First-principles data

Al3 Ga1 O6 [R3], (0001) biaxial strain, ε = +2.4% by PW91 → computed Eg 3.99 eV; vs observed: Al3 Ga1 O6 (alloy, R-3c): band gap = 7.88 eV (film, XPS energy-loss onset)
Sn2AsI [R-3m], at 1.5 GPa by vdW-DF-cx → computed Eg 0.00 eV
Cl1 Cs2 F1 [R3̄m], (0001)-plane biaxial strain: +2.4%, cell clamped out of plane by HSE06@PBE → computed Eg 6.23 eV
tetragonal rutile SnO₂, -1% [100] uniaxial strain by HSE06@PBE → computed Eg 2.74 eV; vs observed: SnO2 (P42/mnm): band gap = 3.5 eV (n-type electrode)
Ga1 In1 O3 [Cm] by HSE06@PBE → computed Eg 2.51 eV; vs observed: Ga1 In1 O3 (β-Ga2O3 type, C2/m): band gap = 3.3 eV (approximate)
Al1 B1 N2 [P3m1], at 4 GPa by mBJ → computed Eg 5.69 eV
Cd7ZnSe8 [P3m1] by PBE+D3(BJ) → computed Eg 0.65 eV
Cr2 K3 Na1 O8 [P3̄m1], -1% [0001] uniaxial strain by HSE06 → computed Eg 4.24 eV
Ge3 Ru2 [I4/mmm] by LDA → computed Eg 0.00 eV; vs observed: Ge3 Ru2 (tetragonal (high-temperature), P-4c2): band gap = 0.34 eV (high-temperature phase, from resistivity, resistivity vs temperature)
BaMg2P2 [P-3m1], +2.4% biaxial strain in the (10-10) plane by PBE+D3(BJ) → computed Eg 0.93 eV
Br1 H4 N1 [P4̄3m] by GW (G0W0@LDA) → computed Eg 6.65 eV
Ge1 O6 Si2 [C222], (001) biaxial strain, ε = -1.6% by HSE06@PBE → computed Eg 6.40 eV